Simulation summary

BN (Fmm2); DFT (LDA) (remark: doubtful: it includes the strain energy of another functional's geometry); E_form: -1.5 eV/atom; vs lab value: BN (phase not stated): formation enthalpy = -60.1 kcal/mol (298 K, mean of calorimetric and equilibrium measurements)
CuAlTe2 (I-42d); DFT (PBEsol); calculated energy band gap: 1.1 eV; vs lab value: band gap = 2.06 eV
Sc2Te3 (scandium telluride) (R-3m); MACE-MPA-0+D3(BJ) (machine-learned potential); V/N: 28 A^3/atom; vs lab value: Sc2Te3 (Fddd): volume = 29.41 Å³/atom (298 K, diffraction)
δ-GaSe (P63mc), two-dimensional structure, 1L; revPBE+D3(BJ); me*: 0.16 m_e